First-principles data

* hafnium silicate (F-43m, #216): SevenNet-0 (machine-learned potential) average volume per atom 23.3 Å^3/atom; vs measured: HfSiO4 (I41/amd): volume = 10.73 Å³/atom (diffraction)
* bismuth cobaltite (P4mm, #99), 6 GPa: SevenNet-0 (machine-learned potential) average volume per atom 10.9 Å^3/atom
* PtNiSi (platinum nickel silicide) (F-43m, #216), 5 GPa: r2SCAN meta-GGA calculated bandgap 0.00 eV; vs measured: PtNiSi (P-62m) at ambient pressure: band gap = 0 eV (metallic, no gap)
* B1 indium nitride: MACE-MPA-0 (machine-learned potential) longitudinal sound velocity vl (polycrystalline) 5.985 km s⁻¹, shear sound speed (polycrystalline) 3.373 km s⁻¹, Debye temperature derived from elastic moduli 475.9 K; vs measured: InN (P63mc): Debye temperature = 660 K (calorimetric, fit over narrow temperature range, heat capacity Debye fit)
* BST50 (Fm-3m, #225), +1% uniaxial deformation along [110]: r2SCAN meta-GGA calculated density 5.552 g/cm3, mean nearest-neighbor separation 2.143 Å, distance from oxygen to the closest atom in its first coordination shell 1.973 Å, longest O–neighbour distance in the first coordination sphere 1.987 Å, average transverse strain -0.223 %
* ordered In0.5Al0.5P (P-4m2, #115), -0.8% (001) biaxial strain: PW91 E(ε) − E(0) 0.990 meV atom⁻¹, avg. in-plane stress (+ = tension) -0.849 GPa
* HfTa3C4 (hafnium tantalum carbide) (C2/m, #12): r2SCAN meta-GGA heat of formation -0.87 eV per atom
* Pb2CdSeTe2 (I4mm, #107): r2SCAN+rVV10 (remark: doubtful: it includes the strain energy of another functional's geometry) heat of formation -0.50 eV per atom